DFT results

Mg$_3$Nb$_6$O$_{11}$ (magnesium niobium oxide) (No. 164), substitutional Mo on the Mg site (4-fold site), substituted fraction x = 1/6 by HSE06 (remark: doubtful: the moment doesn't fit the electron count, so bands are partly filled on this k-mesh) => calculated widest DOS gap near the Fermi level E$_F$ 0.483 eV, calculated HOMO-LUMO gap 0.000 eV, total magnetization of the cell 1.5 μB, highest spin moment of any atom 1.768 μB
Al$_8$P$_3$As$_4$Sb (No. 6) by DSH => calculated widest DOS gap near the Fermi level E$_F$ 1.764 eV, calculated HOMO-LUMO gap 1.764 eV
MgSc$_2$VO$_6$ (magnesium scandium vanadium oxide) (No. 1), neutral vanadium interstitial, periodic cell with 30 atoms by PBEsol (remark: doubtful) => calculated widest DOS gap near the Fermi level E$_F$ 1.268 eV
Mg3ZnO4 (Imm2), neutral Mg-on-Zn antisite, 32-atom cell by HSE06 => calculated widest DOS gap near the Fermi level E$_F$ 4.380 eV, calculated HOMO-LUMO gap 4.380 eV
Zr2Sn3S10 (P-3m1), neutral Sn vacancy (site 2 of 2), 45-atom cell by HSE06+D3(BJ) => calculated widest DOS gap near the Fermi level E$_F$ 0.695 eV, calculated HOMO-LUMO gap 0.695 eV
MgCd$_2$Zn$_3$Se$_6$ (magnesium cadmium zinc selenide) (No. 8), substitutional Cl on the Se site (next to 3 Cd and 1 Zn), doped with 16.7% chlorine by r2SCAN => calculated widest DOS gap near the Fermi level E$_F$ 1.068 eV, calculated HOMO-LUMO gap 0.000 eV
Cu$_3$PS$_4$ (No. 121), substitutional As on the P site, substituted fraction x = 1/4 by RS-DDH => calculated widest DOS gap near the Fermi level E$_F$ 1.273 eV, calculated HOMO-LUMO gap 1.273 eV
Ga$_2$Al$_2$B$_3$P$_7$ (No. 8) by LDA => calculated widest DOS gap near the Fermi level E$_F$ 0.499 eV, calculated HOMO-LUMO gap 0.499 eV
elpasolite-type K$_2$LiFeF$_6$, neutral K vacancy, periodic cell with 30 atoms by HSE06 (remark: doubtful: the run may have ended in a false, metastable or unconverged electronic or spin state) => calculated widest DOS gap near the Fermi level E$_F$ 3.437 eV, calculated HOMO-LUMO gap 0.000 eV, highest spin moment of any atom 4.252 μB
SnWO$_5$ (tin tungsten oxide) (No. 5), substitutional Al on the Sn site, substituted fraction x = 1/4 by HSE06 (remark: doubtful) => calculated widest DOS gap near the Fermi level E$_F$ 2.042 eV
CaLaCuTe$_3$ (calcium lanthanum copper telluride) (No. 63), substitutional Hg on the Cu site, substituted fraction x = 1/6 by TM => calculated widest DOS gap near the Fermi level E$_F$ 0.787 eV, calculated HOMO-LUMO gap 0.000 eV
AuGaTe$_2$ (gold gallium telluride) (No. 1), substitutional Cd on the Ga site (next to 1 Au and 4 Te), substituted fraction x = 1/8 by optB88-vdW => calculated widest DOS gap near the Fermi level E$_F$ 0.433 eV, calculated HOMO-LUMO gap 0.000 eV
hexagonal Ga$_2$S$_3$, substitutional Pb on the Ga site (site 2 of 2), substituted fraction x = 1/12 by r2SCAN0 => calculated widest DOS gap near the Fermi level E$_F$ 1.710 eV, calculated HOMO-LUMO gap 1.673 eV, total magnetization of the cell 1 μB, highest spin moment of any atom 0.246 μB [measured: undoped Ga2S3 (Cc): band gap 3.2 eV]
NaMnO$_4$ (sodium manganese oxide) (No. 14), neutral O vacancy (site 4 of 4), periodic cell with 24 atoms by HSE06 (remark: doubtful) => calculated widest DOS gap near the Fermi level E$_F$ 2.215 eV
GeSi$_{11}$ (No. 42), substitutional In on the Si site (site 6 of 8), substituted fraction x = 1/33 by DD-r2SCANH (remark: doubtful: the cell may not be fully relaxed) => calculated widest DOS gap near the Fermi level E$_F$ 0.483 eV
CrSbS$_3$ (No. 62) by B3LYP => calculated widest DOS gap near the Fermi level E$_F$ 2.297 eV, calculated HOMO-LUMO gap 2.297 eV, highest spin moment of any atom 2.974 μB [measured: band gap 0.9 eV (resistivity against temperature), ordered moment 2.37 μB (for Cr, neutron powder diffraction)]
stannite Cu$_2$ZnSiSe$_4$ by WC => calculated widest DOS gap near the Fermi level E$_F$ 0.338 eV, calculated HOMO-LUMO gap 0.338 eV [measured: Cu2ZnSiSe4 (orthorhombic, wurtzite-derived, Pmn21): band gap 2.2 eV]
HfNb$_3$O$_6$ (hafnium niobium oxide) (No. 148), substitutional Zr on the Hf site, substituted fraction x = 1/4 by SOGGA => calculated widest DOS gap near the Fermi level E$_F$ 0.962 eV, calculated HOMO-LUMO gap 0.962 eV
CaLa$_2$O$_4$ (calcium lanthanum oxide) (No. 227), substitutional F on the O site, substituted fraction x = 1/16 by HSE06 => calculated widest DOS gap near the Fermi level E$_F$ 3.994 eV, calculated HOMO-LUMO gap 1.010 eV, total magnetization of the cell 1 μB, highest spin moment of any atom 0.080 μB
Cu$_2$ZrS$_3$ (copper zirconium sulfide), 2D slab by HISS => calculated widest DOS gap near the Fermi level E$_F$ 1.867 eV, calculated HOMO-LUMO gap 1.867 eV
RbKMg2Bi2 (P4mm), neutral Rb vacancy, 24-atom cell by LDA => calculated widest DOS gap near the Fermi level E$_F$ 0.428 eV, calculated HOMO-LUMO gap 0.000 eV
Ca$_2$VO$_3$ (calcium vanadium oxide) (No. 71) by HSE06 => calculated widest DOS gap near the Fermi level E$_F$ 3.577 eV, calculated HOMO-LUMO gap 3.577 eV, highest spin moment of any atom 2.409 μB
Fr$_2$PdSe$_2$ (francium palladium selenide) (No. 71), neutral Pd interstitial, periodic cell with 40 atoms by EV93 => calculated widest DOS gap near the Fermi level E$_F$ 0.847 eV, calculated HOMO-LUMO gap 0.847 eV
Hg$_2$Zn$_4$S$_3$Se$_3$ (No. 1), neutral Hg vacancy (next to 4 S), periodic cell with 24 atoms by LDA => calculated widest DOS gap near the Fermi level E$_F$ 0.781 eV, calculated HOMO-LUMO gap 0.000 eV
Cs2NaLi3As2 (Pm), Hg substituting for Na, 1 in 4 by vdW-DF-cx => calculated widest DOS gap near the Fermi level E$_F$ 0.291 eV, calculated HOMO-LUMO gap 0.000 eV
Mg2Zn3SSe4 (R3m), Bi substituting for Mg (site 2 of 2), 1 in 8 by HSE06 => calculated widest DOS gap near the Fermi level E$_F$ 1.722 eV, calculated HOMO-LUMO gap 0.000 eV, total magnetization of the cell 1 μB, highest spin moment of any atom 0.295 μB
In$_4$Ga$_4$P$_7$As (No. 1), neutral Ga vacancy (site 1 of 4), periodic cell with 32 atoms by HSE06 => calculated widest DOS gap near the Fermi level E$_F$ 1.178 eV, calculated HOMO-LUMO gap 0.000 eV
hexagonal GdInO$_3$, substitutional Y on the Gd site (site 2 of 2), substituted fraction x = 1/6 by HSE06 => calculated widest DOS gap near the Fermi level E$_F$ 3.439 eV, calculated HOMO-LUMO gap 3.439 eV, total magnetization of the cell 35 μB, highest spin moment of any atom 6.843 μB
Ca6Sn2NF (I4/mmm), Ge substituting for Sn, 1 in 6 by ωB97X => calculated widest DOS gap near the Fermi level E$_F$ 3.977 eV, calculated HOMO-LUMO gap 3.977 eV
UCaO4 (R-3m), neutral Ca vacancy, 24-atom cell by HSE06 => calculated widest DOS gap near the Fermi level E$_F$ 2.822 eV, calculated HOMO-LUMO gap 0.030 eV, total magnetization of the cell 2 μB, highest spin moment of any atom 0.276 μB
YSc$_3$In$_2$N$_6$ (yttrium scandium indium nitride) (No. 5), substitutional Si on the N site (site 1 of 3), substituted fraction x = 1/18 by HSE06 => calculated widest DOS gap near the Fermi level E$_F$ 1.094 eV, calculated HOMO-LUMO gap 0.000 eV
KZnP (potassium zinc phosphide) (No. 194), substitutional Te on the P site, substituted fraction x = 1/8 by HSE06 => calculated widest DOS gap near the Fermi level E$_F$ 1.393 eV, calculated HOMO-LUMO gap 0.000 eV